Calculated properties

ScCd6KTe8 [P-3m1] was studied in r2SCAN+rVV10, where its V/N equals 34.1 A^3/atom.
Within DFT-PBEsol, C54 TiGe2 is found to have a V/N of 15.5 A^3/atom. In experiments on it, the volume is 15.97 Å³/atom (diffraction).
Within DFT-r2SCAN, Be2MgO3 [Imm2] is found to have a V/N of 8.3 A^3/atom.
Within DFT-r2SCAN, Y2TeS2 [Immm] is found to have a V/N of 30.3 A^3/atom.
Within r2SCAN+D4, TaBS [R3m] is found to have a V/N of 14.4 A^3/atom.
SrCN2 [Pnnm] was studied in r2SCANh, where its V/N equals 16.8 A^3/atom. Experimentally, SrCN2 (R-3m) has a volume of 17.12 Å³/atom (293 K, diffraction).
Zr3O2 [Amm2] was studied in DFT-PBEsol, where its V/N equals 14.8 A^3/atom.
Within DFT-r2SCAN, ZrLu3N4 [C2/m] is found to have a V/N of 12.8 A^3/atom.